As measured, PbSb2O6 (P-31m) at ambient pressure has a volume of 14.49 Å³/atom (diffraction). Within DFT-PBE, rosiaite-type lead metaantimonate (under an applied pressure of 6 GPa) is found to have an atomic volume of 14.3 A^3/atom.